Simulation summary

When a neutral Sb monovacancy (V_Sb) in Zr4GaSb (P4/mcc, tetragonal) (supercell of 24 atoms) is calculated with r2SCAN, the avg. 1NN radial relaxation around the defect (+ outward, − inward) is -0.049 Å and the maximum change in position of a host atom is 0.262 Å.
We ran HSE06 on neutral Zn on the Zr site (Zn_Zr) in Zr4ZnGa (P4/mcc, tetragonal) (supercell of 24 atoms) (remark: doubtful: the average over energy may be far from the value at the Fermi level itself, and can even change the other way) and found that its DOS near E_F (about ±0.4 eV) is 0.788 states/eV per atom.
We ran MACE-MPA-0 (machine-learned potential) on Ta2WAl (P4/mmm) and found that its volume is 16.7 A^3/atom.
When the (010) surface of Pb2CdSeTe2 (Imm2) (9.3 Å film) is calculated with MS-PBEl, the ionisation energy is 4.41 eV.
We ran optB86b-vdW on SrZn2P2 (P-3m1) and found that its calculated smallest direct gap is 0.809 eV. When SrZn2P2 (P-3m1) is measured, the smallest direct gap is 1.89 eV (powder, diffuse reflectance).
We ran HSE06 on Mo replacing Cr (Mo_Cr) in C11b Cr2Al (I4/mmm, tetragonal) (doped with 10% molybdenum) and found that its DOS near E_F (about ±0.4 eV) is 0.467 states/eV per atom.
When the indium(I) selenide (10-11) surface (P-3m1, trigonal) (8.9 Å thin film) is calculated with r2SCAN, the mean nearest-neighbour distance is 2.826 Å, the slab thickness between the outermost nuclei is 7.997 Å and the shortest interatomic distance is 2.802 Å.
We ran HSE06 on B replacing P (B_P) in SrScP (P4/nmm, tetragonal) (on 1 of 8 sublattice sites) and found that its ΔE_sub is 2.98 eV.
We ran HSEsol on Y2ScAs2 (P4/mbm, tetragonal) and found that its DOS near E_F (about ±0.4 eV) is 0.573 states/eV per atom.
We ran HISS on the (11-20) surface of TiNbMo4Ru2 (R-3m) (11.0 Å film) and found that its E_vac − E_F is 4.59 eV.
We ran r2SCAN on In substituting for Ca (8-fold site) in Ca4IrO6 (R-3c) (1 in 16) and found that its lattice parameter a is 9.373 Å, its c is 11.10 Å, its average distance from the impurity site to the 8 nearest atoms is 2.457 Å and its relative change in volume per atom is -0.060 %.
We ran HSE06 on Zr2Ti2CuAg (P4mm, tetragonal) and found that its incompressibility is 115 GPa.
We ran r2SCAN on Ti replacing Zr (Ti_Zr) (site 4 of 4) in Zr5Te6 (P-3m1, trigonal) (on 1 of 15 sublattice sites) and found that its DOS near E_F (about ±0.4 eV) is 0.574 states/eV per atom.
We ran r2SCAN+D3(BJ) on a neutral As vacancy (site 2 of 2) in Hg2AsCl2 (C2/m) (40-atom cell) and found that its largest local magnetic moment (spin contribution) is 0.085 Bohr magnetons.
When the RbInPo (001) surface (Cmcm, orthorhombic) (11.0 Å thin film) is calculated with HSE06 (remark: doubtful: it includes the strain energy of another functional's geometry), the surface formation energy is 0.27 J m-2.
We ran WC on the Mg3SeTe2 (010) surface (Cc, monoclinic) (20.0 Å thin film) (remark: doubtful: it includes the strain energy of another functional's geometry) and found that its surface formation energy is 0.47 J m-2.